Calculated properties

Formula & Symmetry & System & Method & Remark & Highest Γ-point phonon frequency [cm^-1] & experiment \\
\hline
WMoS2Se2 & P3m1 & +1.5% biaxial strain in the (0001) plane & PBE+D3(BJ) & without LO-TO splitting & 431 & - \\
ZrN & Fm-3m & on the lattice of TiN & PBE & without LO-TO splitting & 710 & - \\
Cu₂GaInO₄ & P3̄m1 & - & PBE & without LO-TO splitting & 692 & - \\
LaLiO₆TiZr & P2/m & - & PBE+U & without LO-TO splitting & 762 & - \\
nickel dioxide & - & 2D sheet & PBEsol & without LO-TO splitting & 663 & - \\
calcium titanate & P4mm & - & PBEsol & without LO-TO splitting & 652 & - \\
zinc germanium nitride & P6̄m2 & - & LDA & doubtful: it relaxed to a cell whose proportions differ from the given one's by over 8%; without LO-TO splitting & 635 & ZnGeN2 (Pna21): highest zone-centre phonon 785.9 cm⁻¹ (single crystal, polarized micro-Raman) \\
MgO₂Zn & R3̄m & -1% uniaxial deformation along [0001] & PBEsol & without LO-TO splitting & 538 & - \\
GeMgO₂ & P4mm & - & PBE+D3(BJ) & without LO-TO splitting & 647 & - \\
Cd2AsCl & P3m1 & - & PET-OMAD-S+D3(BJ) (machine-learned potential) & without LO-TO splitting & 227 & - \\
InLiO & P4/mmm & (001) plane strained biaxially by +0.5% & PBE & without LO-TO splitting & 358 & - \\
Pb2SnTiO6 & Pmm2 & - & PBEsol & without LO-TO splitting & 719 & - \\